[vdW-DF] seifertite (SiO2) (Pbcn): volume = 8.1 Å3/atom [experimental value: SiO2 (P3221): volume = 12.55 Å³/atom (diffraction)]
[MEAM (force field)] Co2Pd (P-3m1), +0.75% biaxial strain in the (0001) plane: volume = 12.6 Å3/atom